DFT results

PBE run on Co₁₂La₄Ge (Im-3m, no. 229) finished: heat of formation = 0.03 eV/atom
PBE run on Ba₂NBr (R-3m, no. 166) finished: atomic volume = 30.0 Å^3/atom
PET-OMat-S (machine-learned potential) run on Pb₂SSe, isolated sheet, ε_yy = +2%, other strain components zero, y in-plane and ⊥ shortest lattice vector (remark: without LO-TO splitting) finished: highest Γ-point phonon frequency = 239 cm-1
PET-OMAD-S (machine-learned potential) run on MgCaSi (P4/nmm, no. 129) finished: atomic volume = 22.7 Å^3/atom [expt.: MgCaSi (Pnma): volume = 22.68 Å³/atom (100 K, diffraction)]
PBEsol run on C54 TiSi2 (Fddd), +3.6% biaxial strain in the (001) plane finished: longest Ti–neighbour distance in the first coordination sphere = 2.841 Å, out-of-plane strain ε_⊥ for the (001) orientation = -0.874 %
PBE+D3+SOC run on Bi3Te2S (P-3m1), -2.4% biaxial strain in the (0001) plane finished: ΔE vs. the undeformed cell = 8.169 meV atom⁻¹, mean in-plane stress (negative in compression) = -1.727 GPa
PBEsol run on TaMo2N3 (P-3m1), at 6 GPa finished: atomic volume = 10.0 Å^3/atom
PBEsol run on Zn₂Co₂Ru₂SiGe (P-4m2, no. 115), [100]–[001] shear strain: +2.25% finished: average nearest-neighbor distance = 2.462 Å, shortest Co–neighbor distance in the first coordination shell = 2.439 Å, longest Co–neighbour distance in the first coordination sphere = 2.950 Å
HSE06 run on GaTlCs₂F₆ (Fm-3m, no. 225) finished: computed electronic band gap = 5.99 eV
r2SCAN+D3(BJ) run on Al2AsSb (R3m), +2% uniaxial strain along [11-20] finished: computed electronic band gap = 0.76 eV
SevenNet-l3i5 (machine-learned potential) run on TiZrSr₂O₆ (Pmna, no. 53) finished: atomic volume = 13.4 Å^3/atom
LDA run on Al₂PAs (P3m1, no. 156) finished: atomic volume = 21.2 Å^3/atom